Na2S (space group Pnma); mBJ; conduction-band effective mass 0.41 m₀
tetragonal ordered Ta₀.₅Nb₀.₅VO₅ (space group #75), +2.25% shear strain between [100] and [001]; DFT (PBEsol); computed minimum vertical band gap 1.756 eV
tetragonal W₂MoGe₃Si₃ (space group #107), -1% biaxial strain in the (001) plane; DFT (r2SCAN); D(E) averaged from about 0.2 eV below to about 0.2 eV above E_F 0.129 states/eV per atom; energy relative to the unstrained structure 4.526 meV atom⁻¹; average in-plane normal stress (+ tensile, − compressive) -4.947 GPa
HfC (space group P3m1); DFT (PBE); computed band gap 0.00 eV
Li2Ag4ZnPb (space group R-3m), -3.6% biaxial strain in the (0001) plane; RPBE+D3+SOC; D(E) averaged from about 0.2 eV below to about 0.2 eV above E_F 0.290 states/eV per atom
Ni3Au2Cd3 (space group Pmmm); SevenNet-l3i5 (machine-learned potential) (remark: without LO-TO splitting); ω_max(Γ) 195 1/cm
tetragonal PbO (space group #129), on the lattice of SnO; PBE+D3(BJ); computed minimum vertical band gap 1.569 eV; vs measured: unstrained PbO (P4/nmm): smallest direct gap = 2.84 eV (300 K, optical absorption)
rhombohedral ordered SnGe₀.₅Si₀.₅O₃ (space group #146); DFT (PBE) (remark: doubtful: it includes the strain energy of another functional's geometry); enthalpy of formation -1.71 eV/atom
NbMo2CN2 (space group P3m1); SevenNet-0 (machine-learned potential); lowest ω_opt(Γ) (< 0 if imaginary) 91.53 1/cm
Co2Ni2CuPd (space group P3m1), +2% uniaxial strain along [0001], other dimensions held; DFT (PBE); average nearest-neighbor distance 2.508 Å; shortest Cu nearest-neighbour distance 2.577 Å; longest Cu bond length in the first coordination shell 2.603 Å
tetragonal V₂Se₈I (space group #97); DFT (PBE); volume 27.2 Å³ per atom
BCT-ZnO; PBE+D3(BJ); lowest ω_opt(Γ) (< 0 if imaginary) 42.14 1/cm